Simulation summary

[PBEsol] AsTaO4 (Pmn21): crystallographic density Dx = 6.968 g/cc, average nearest-neighbor distance ⟨dNN⟩ = 1.909 Å, lattice parameter along the a axis = 3.113 Å, b-axis lattice constant = 10.72 Å, cell parameter along the c axis = 4.569 Å, average nearest-neighbor distance at the 5-coordinate As site = 2.080 Å
[PBE+D3(BJ)] hcp Zn (P6_3/mmc): electronic density of states near the Fermi level (within about 0.2 eV) = 0.203 states/eV per atom, Fermi-surface average of vF = 13.63 10⁵ m/s
[r²SCAN] NbMoN2 (P-3m1), (0001) in-plane biaxial strain of +2%: electronic density of states near the Fermi level (within about 0.2 eV) = 0.411 states/eV per atom, Fermi-surface average of vF = 5.678 10⁵ m/s, energy difference ΔE with respect to the unstrained lattice = 16.31 meV/atom, avg. in-plane stress (+ = tension) = 12.25 GPa
[PBE] gamma-KNO3 (remark: doubtful): cell parameter along the c axis = 9.427 Å; vs expt.: a = 5.433, c = 8.825 Å (single crystal, 123 K, single-crystal X-ray diffraction)
[PBE] Li6InAuS4 (R-3): average volume per atom = 19.3 Å³ per atom
[PBE] TiTaNbN3 (Imm2): electronic density of states near the Fermi level (within about 0.2 eV) = 0.430 states/eV per atom
[r²SCAN] NbZr4N5 (Immm): average volume per atom = 11.8 Å³ per atom
[r²SCAN] AgCuIn2Se4 (Fmm2) (remark: doubtful: it includes the strain energy of another functional's geometry): total-energy difference E − E(ordered I-4) = 1.460 meV/atom
[PBE0@PBE] GeSiO4 (Cmmm), +0.75% biaxial strain in the (001) plane: computed bandgap energy = 5.18 eV
[RPBE] VSnSe3S, sheet, +1.6% biaxial strain in its plane: largest on-site spin moment = 0.939 μ_B
[PBEsol] Ga3Al2Sb5 (R3m): average electron effective mass = 0.03 mₑ
[PET-OMat-S (machine-learned potential)] NbSi5C6 (P3m1): average volume per atom = 11.1 Å³ per atom